First-principles data

[GGA-PBE] AlScCu2O4 (C2/m): GH = 57.43 GPa, aggregate Young's modulus Y (VRH) = 152.4 GPa, Hill-averaged Poisson ratio = 0.327, polycrystalline longitudinal sound velocity = 6.916 km/s, vt (polycrystal) = 3.509 km/s
[PET-OMat-S (machine-learned potential)] InBNP (P3m1): GH = 58.95 GPa, aggregate Young's modulus Y (VRH) = 152.4 GPa, elastic stiffness constant C11 = 221.9 GPa, elastic stiffness constant C12 = 60.89 GPa, elastic stiffness constant C13 = 58.91 GPa, elastic stiffness constant C33 = 310.5 GPa
[MACE-MPA-0 (machine-learned potential)] ordered Ga0.5Al0.125In0.375P (R3m): GH = 37.73 GPa, aggregate Young's modulus Y (VRH) = 97.17 GPa, elastic stiffness constant C11 = 129.6 GPa, elastic stiffness constant C12 = 50.89 GPa, elastic stiffness constant C13 = 45.73 GPa, elastic stiffness constant C33 = 143.8 GPa
[CHGNet 0.3.0 (machine-learned potential)] CrAsO4 (I-4): GH = 12.50 GPa, aggregate Young's modulus Y (VRH) = 31.20 GPa, elastic stiffness constant C11 = 53.17 GPa, elastic stiffness constant C12 = 6.00 GPa, elastic stiffness constant C13 = 11.22 GPa, elastic stiffness constant C33 = 28.14 GPa
[r²SCAN+D3(BJ)] Ga3PAs2 (Imm2): GH = 52.02 GPa, aggregate Young's modulus Y (VRH) = 128.6 GPa, Hill-averaged Poisson ratio = 0.236, theoretical Vickers hardness (Hv, empirical model) = 7.855 GPa, polycrystalline longitudinal sound velocity = 5.484 km/s
[GFN1-xTB (tight binding)] zinc-blende SiGe (F-43m): GH = 38.92 GPa, aggregate Young's modulus Y (VRH) = 99.78 GPa, elastic stiffness constant C11 = 114.1 GPa, elastic stiffness constant C12 = 57.39 GPa, elastic stiffness constant C44 = 48.09 GPa
[MACE-MPA-0 (machine-learned potential)] SnTaPb2O6 (P4/mmm): GH = 40.61 GPa, aggregate Young's modulus Y (VRH) = 108.4 GPa, elastic stiffness constant C11 = 223.4 GPa, elastic stiffness constant C12 = 67.77 GPa, elastic stiffness constant C13 = 61.52 GPa, elastic stiffness constant C33 = 166.2 GPa
[MACE-MPA-0 (machine-learned potential)] InAuCuSn (P3m1): GH = 18.89 GPa, aggregate Young's modulus Y (VRH) = 51.99 GPa, elastic stiffness constant C11 = 85.70 GPa, elastic stiffness constant C12 = 64.39 GPa, elastic stiffness constant C13 = 50.62 GPa, elastic stiffness constant C33 = 129.5 GPa
[PET-MAD-S 1.6 (machine-learned potential)] BiCuCs2I6 (P4/mmm): GH = 9.84 GPa, aggregate Young's modulus Y (VRH) = 25.44 GPa, elastic stiffness constant C11 = 40.43 GPa, elastic stiffness constant C12 = 10.63 GPa, elastic stiffness constant C13 = 12.69 GPa, elastic stiffness constant C33 = 31.78 GPa
[PET-MAD-S 1.6 (machine-learned potential)] Ga2BP3 (Imm2): GH = 71.73 GPa, aggregate Young's modulus Y (VRH) = 173.6 GPa, Hill-averaged Poisson ratio = 0.210, theoretical Vickers hardness (Hv, empirical model) = 10.83 GPa, polycrystalline longitudinal sound velocity = 7.020 km/s, vt (polycrystal) = 4.254 km/s
[MACE-MPA-0 (machine-learned potential)] zinc-blende ScN (F-43m): GH = 40.68 GPa, aggregate Young's modulus Y (VRH) = 111.4 GPa, energy relative to the rock-salt phase = 299.2 meV per atom, Hill-averaged Poisson ratio = 0.369, polycrystalline longitudinal sound velocity = 7.680 km/s, vt (polycrystal) = 3.498 km/s
[PET-OMat-S (machine-learned potential)] ordered NiGe0.25Si0.75 (Pm): GH = 58.65 GPa, aggregate Young's modulus Y (VRH) = 156.3 GPa
[LDA] Al2SeS (P-3m1), on the lattice of Ga2SeS: GH = 23.06 GPa, aggregate Young's modulus Y (VRH) = 57.93 GPa, elastic stiffness constant C11 = 105.2 GPa, elastic stiffness constant C12 = 27.79 GPa, elastic stiffness constant C13 = 15.76 GPa
[GGA-PBE] InAlN2 (P3m1): GH = 75.54 GPa, aggregate Young's modulus Y (VRH) = 194.2 GPa, elastic stiffness constant C11 = 252.2 GPa, elastic stiffness constant C12 = 99.20 GPa, elastic stiffness constant C13 = 85.34 GPa
[Stillinger-Weber (force field)] gallium nitride (GaN): GH = 105.7 GPa, aggregate Young's modulus Y (VRH) = 270.8 GPa, elastic stiffness constant C11 = 353.5 GPa, elastic stiffness constant C12 = 140.0 GPa, elastic stiffness constant C13 = 124.0 GPa, elastic stiffness constant C33 = 369.5 GPa; vs experiment: shear modulus = 120 GPa (isotropic average), Young's modulus = 290 GPa, C11 = 374 GPa (wurtzite), C12 = 145 GPa (wurtzite, single crystal, bulk), C13 = 106 GPa (single crystal, 300 K), C33 = 398 GPa (wurtzite)
[GGA-PBE] CuAu-ordered Ga2AsSb (P-4m2): GH = 32.95 GPa, aggregate Young's modulus Y (VRH) = 81.38 GPa, elastic stiffness constant C11 = 99.43 GPa, elastic stiffness constant C12 = 18.60 GPa, elastic stiffness constant C13 = 35.27 GPa, elastic stiffness constant C33 = 83.57 GPa
[PET-MAD-S 1.6 (machine-learned potential)] CaCdMg2S4 (Cm): GH = 13.75 GPa, aggregate Young's modulus Y (VRH) = 37.97 GPa, Hill-averaged Poisson ratio = 0.381, polycrystalline longitudinal sound velocity = 5.145 km/s, vt (polycrystal) = 2.257 km/s, ΘD (elastic) = 258.3 K
[LDA] SnGeSi6 (R3m): GH = 53.39 GPa, aggregate Young's modulus Y (VRH) = 132.0 GPa, elastic stiffness constant C11 = 161.5 GPa, elastic stiffness constant C12 = 48.94 GPa, elastic stiffness constant C13 = 40.23 GPa
[GGA-PBEsol] ordered Ba0.5Sr0.5HfO3 (Fm-3m): GH = 104.5 GPa, aggregate Young's modulus Y (VRH) = 260.4 GPa, elastic stiffness constant C11 = 353.5 GPa, elastic stiffness constant C12 = 78.79 GPa, elastic stiffness constant C44 = 87.00 GPa
[SevenNet-l3i5 (machine-learned potential)] OsMgO3 (R-3) (remark: doubtful: it relaxed to a cell whose proportions differ from the given one's by over 8%): GH = 35.34 GPa, aggregate Young's modulus Y (VRH) = 97.69 GPa, elastic stiffness constant C11 = 168.4 GPa, elastic stiffness constant C12 = 123.3 GPa, elastic stiffness constant C13 = 121.1 GPa, elastic stiffness constant C33 = 173.7 GPa
[GGA-PBEsol] wurtzite ZnS (P63mc): GH = 34.01 GPa, aggregate Young's modulus Y (VRH) = 89.22 GPa, elastic stiffness constant C11 = 126.7 GPa, elastic stiffness constant C12 = 60.12 GPa, elastic stiffness constant C13 = 46.73 GPa; vs experiment: shear modulus = 33.3 GPa (single crystal), Young's modulus = 87.3 GPa (single crystal), C11 = 131.2 GPa, C12 = 60 GPa (wurtzite (2H), single crystal, 298 K), C13 = 50.9 GPa
[MACE-MPA-0 (machine-learned potential)] AlIn2As3 (I-4m2): GH = 23.97 GPa, aggregate Young's modulus Y (VRH) = 63.28 GPa, elastic stiffness constant C11 = 101.0 GPa, elastic stiffness constant C12 = 26.55 GPa, elastic stiffness constant C13 = 50.31 GPa, elastic stiffness constant C33 = 72.02 GPa
[MACE-MPA-0 (machine-learned potential)] TiWSi2 (P-6m2): GH = 38.23 GPa, aggregate Young's modulus Y (VRH) = 104.9 GPa, elastic stiffness constant C11 = 142.8 GPa, elastic stiffness constant C12 = 112.3 GPa, elastic stiffness constant C13 = 147.3 GPa, elastic stiffness constant C33 = 251.6 GPa
[SevenNet-0 (machine-learned potential)] Sr6SnPbO2 (Fm-3m): GH = 20.19 GPa, aggregate Young's modulus Y (VRH) = 52.42 GPa, elastic stiffness constant C11 = 65.67 GPa, elastic stiffness constant C12 = 32.08 GPa, elastic stiffness constant C44 = 22.84 GPa, Hill-averaged Poisson ratio = 0.298
[PET-MAD-S 1.6 (machine-learned potential)] ordered In0.5Ga0.25Al0.25Sb (Cm): GH = 23.49 GPa, aggregate Young's modulus Y (VRH) = 60.02 GPa
[MACE-MPA-0 (machine-learned potential)] ordered Ge0.5Si1.5C3 (Cm) (remark: doubtful: this method may have relaxed the cell to another structure than the given one): GH = 70.18 GPa, aggregate Young's modulus Y (VRH) = 182.2 GPa
[MACE-MPA-0 (machine-learned potential)] In2YAlN4 (I-4): GH = 47.50 GPa, aggregate Young's modulus Y (VRH) = 126.5 GPa, elastic stiffness constant C11 = 170.1 GPa, elastic stiffness constant C12 = 104.0 GPa, elastic stiffness constant C13 = 105.2 GPa, elastic stiffness constant C33 = 156.3 GPa
[PET-OMat-S (machine-learned potential)] ThRu2 (Fd-3m): GH = 6.61 GPa, aggregate Young's modulus Y (VRH) = 19.56 GPa, elastic stiffness constant C11 = 168.1 GPa, elastic stiffness constant C12 = 161.1 GPa, elastic stiffness constant C44 = 10.11 GPa, Hill-averaged Poisson ratio = 0.480
[PET-OMat-S (machine-learned potential)] Ni2ZnTi (Fm-3m): GH = 41.27 GPa, aggregate Young's modulus Y (VRH) = 113.9 GPa, elastic stiffness constant C11 = 173.1 GPa, elastic stiffness constant C12 = 149.8 GPa, elastic stiffness constant C44 = 89.15 GPa, Hill-averaged Poisson ratio = 0.380
[MACE-MPA-0 (machine-learned potential)] Ti2N2O (Cmc2_1): GH = 25.73 GPa, aggregate Young's modulus Y (VRH) = 68.71 GPa, Hill-averaged Poisson ratio = 0.335, polycrystalline longitudinal sound velocity = 6.141 km/s, vt (polycrystal) = 3.057 km/s, ΘD (elastic) = 398.3 K
[PET-OMAD-S (machine-learned potential)] Sc5YN6 (P-3m1): GH = 156.2 GPa, aggregate Young's modulus Y (VRH) = 369.9 GPa, elastic stiffness constant C11 = 400.4 GPa, elastic stiffness constant C12 = 93.43 GPa, elastic stiffness constant C13 = 88.80 GPa, elastic stiffness constant C33 = 410.6 GPa
[PET-OMat-S (machine-learned potential)] Ta2CSi (R-3m): GH = 31.79 GPa, aggregate Young's modulus Y (VRH) = 90.49 GPa, elastic stiffness constant C11 = 254.9 GPa, elastic stiffness constant C12 = 141.5 GPa, elastic stiffness constant C13 = 175.6 GPa, elastic stiffness constant C33 = 299.1 GPa